Computed values

titanium germanide Ti3Ge2 (space group P4/mbm) / r²SCAN / root-mean-square Fermi velocity 2.16 10⁵ m/s / plasma frequency along a 2.28 eV / plasma frequency along b 2.28 eV / plasma frequency along c 2.09 eV
CdBeSe2 (space group Pna21) / r²SCAN+rVV10 / lattice thermal conductivity in its best direction at 300 K by the Boltzmann equation in r2SCAN 7.11 W/(m K)
barium bismuth oxide Ba5Bi2O2 (space group C2/m) / HSE / calculated least direct gap 0.25 eV
intermetallic Zr2CoGa8 (space group P4/mmm) / G0W0 from r²SCAN / lifetime of electrons at 2 eV by G0W0 11.3 fs / inelastic mean free path of electrons at 2 eV by G0W0 4.6 nm / inelastic mean free path of electrons at 5 eV by G0W0 1.2 nm / lifetime of holes at 2 eV by G0W0 8.9 fs / inelastic mean free path of holes at 2 eV by G0W0 2.9 nm
silver(I) molybdate (space group Fd-3m) / r²SCAN+rVV10 / volume 14.1 Å³ per atom [experiment: volume 14.45 Å³/atom (298 K, diffraction)]
lukkulaisvaaraite (Ag2Pd14Te9) / r²SCAN, from the optical spectrum / plasma energy of the free electrons 2.32 eV
barium niobium oxide Ba2Nb2O7 (space group Cmcm) / r²SCANh (remark: without LO-TO splitting) / highest zone-center phonon frequency 884 cm⁻¹
palladium germanide Pd2Ge (space group I4/mmm) / anisotropic Eliashberg theory in r²SCAN / superconducting temperature by anisotropic Eliashberg theory in r2SCAN, with any correction for spin-orbit coupling 0.0 K
matlockite-type BaBrF (space group P4/nmm), temperature: 300, grain: 20 / Boltzmann equation in PET-MAD, on a structure that the potential relaxed and DFT didn't / mean lattice thermal conductivity in grains of 20 nm at 300 K by the Boltzmann equation in a learned potential 1.36 W/(m K)
AlSiSe3 (space group P-31m) / r²SCAN / calculated least direct gap 2.62 eV
La4ThSbTe4 (space group I4/m) / r²SCAN+rVV10 / formation energy -1.67 eV per atom
intermetallic Ba3Cd5 (space group P6_3/mmc) / r²SCAN / density 6.03 g/cm³ / energy above competing phases 40 meV/atom / cohesive energy 1.76 eV/atom / states at Fermi level 0.85 per eV per atom